1. Zn4SSe2Te (space group P3m1): PW91 hole effective mass m_h* harmonically averaged over directions 0.262 m_e
2. Mo₃AlC₂ MAX phase, -1.2% biaxial strain parallel to (0001): AM05 theoretical band gap E_g 0.0 eV
3. InSbTe3 (space group R3m): PBE+D3(BJ) cell volume per atom 31 Å³ per atom
4. WMoS₂Se₂ (space group Pm): GFN1-xTB (tight binding) lowest q = 0 optical phonon frequency ν_opt (minus sign if imaginary) 102.7 1/cm
5. CdS (space group F-43m), at the lattice parameters of CdSe: PET-OMat-S+D3(BJ) (machine-learned potential) (remark: without LO-TO splitting) highest Γ-point phonon frequency 178 1/cm; vs measured: CdS (F-43m): highest zone-centre phonon 246 cm⁻¹ (film, 4.1 nm, 100 K, in situ resonant Raman)
6. Li3Fe3NbO8 (space group R-3m): PBE density of states within about 0.4 eV of the Fermi energy 0.329 states/eV per atom, highest spin magnetic moment among all atomic sites 3.866 Bohr magnetons
7. CsKH₄SO₅ (space group Cm): MACE-MPA-0 (machine-learned potential) (remark: without LO-TO splitting) highest Γ-point phonon frequency 3206 1/cm
8. HfZr4N5 (space group R-3m), -1.5% uniaxial strain along [0001]: PBE mean strain normal to the load axis 0.468 %